DFT results

compound, space group, system, method, remark, result, measured
PbSrNBr, R3m, -, LDA, -, enthalpy of formation -1.04 eV atom⁻¹, -
molybdenum aluminum carbide (Mo3AlC2), P63/mmc, -, PBEsol, -, enthalpy of formation -0.10 eV atom⁻¹, -
intermetallic MnRhPdGa, F-43m, -, PBEsol+SOC, -, net magnetization 1.09 μB per atom, -
C9H3BCl4F2N2, P-1, at 1.5 GPa, r2SCAN+D4, -, conduction-band effective mass 2.44 m₀, -
intermetallic Sc3IrRhSn, I4/mmm, -, r2SCAN, -, average DOS within approximately ±0.4 eV of the Fermi level 0.454 states/eV per atom, -
hafnium vanadium oxide (HfVO4), P-421m, -, mBEEF, -, V/N 11.1 Å3/atom, -
CsUO3Br, P21/m, +1% uniaxial deformation along [010], r2SCAN, -, computed minimum direct energy gap 2.093 eV, -
intermetallic Fe4PtNi5, C2/m, -, BEEF-vdW, -, net magnetization 1.44 μB per atom, -
magnesium scandium oxide (MgSc3O), Pm-3m, -, SevenNet-0 (machine-learned potential), -, V/N 17.4 Å3/atom, -
Hf2PtNi, P21/m, -, r2SCAN, -, V/N 17.3 Å3/atom, -
beta-O, -, -, r2SCAN+D3(BJ), -, largest local spin magnetic moment μ_spin 0.660 Bohr magnetons, -
Cr2TiVN4, Cm, on the lattice of Cr2TiNbN4, PBEsol, -, mean nearest-neighbour (NN) spacing 2.049 Å; mean distance between the vanadium site and the 6 closest atoms 2.098 Å, -
Tl5AuO2Se, P4/mmm, -, r2SCAN, -, V/N 28.9 Å3/atom, -
yttrium cobalt gallium sulfide (Y3CoGaS7), P63, -, SevenNet-0 (machine-learned potential), -, enthalpy of formation -1.47 eV atom⁻¹, -
CuGe, Immm, on the lattice of CuSi, LDA, -, average DOS within approximately ±0.2 eV of the Fermi level 0.281 states/eV per atom; average band velocity magnitude at E_F 8.558 10⁵ m/s, -
niobium arsenide (NbAs), I41md, sheared by +2.25% between the [100] and [001] axes, r2SCAN+D3(BJ)-ATM+SOC, -, computed band gap 0.00 eV, "unstrained NbAs (I41md): band gap = 0 eV (metallic, no gap)"
Nb2VSe4Te2, P3m1, -, vdW-DF, doubtful: it includes the strain energy of another functional's geometry, enthalpy of formation -0.64 eV atom⁻¹, -
hafnium tantalum nitride (Hf4TaN4), I4/m, -, HISS, -, computed band gap 0.00 eV, -
MgV2P2O10, C2/m, -, PET-OMat-S (machine-learned potential), -, V/N 12.2 Å3/atom, -
rubidium magnesium bismuth chloride (RbMgBiCl6), P312, pressure: 3 GPa, r2SCAN, -, strong-absorption edge at α = 10 × 10⁴ cm⁻¹ 4.539 eV; reflectance R at λ = 589 nm 10.32 %; n at 589 nm 1.946; 589 nm extinction coefficient 0.000; n at 193 nm 1.344; 193 nm extinction coefficient 1.256, -
SbCl5, P63/mmc, pressure: 1.5 GPa, PBEsol+D3(BJ), -, conduction-band effective mass 0.38 m₀, -
B2Al4Sb3As3, P3m1, -, optPBE-vdW, -, V/N 23.2 Å3/atom, -
MgZnO2, Cm, -0.8% biaxial strain in the (001) plane, PBEsol, -, strain energy E_s 0.923 meV atom⁻¹; mean in-plane stress σ_∥ (positive = tensile) -1.429 GPa, -
manganese iron telluride (MnFe3Te4), P-42m, -, r2SCAN, -, largest local spin magnetic moment μ_spin 4.113 Bohr magnetons, -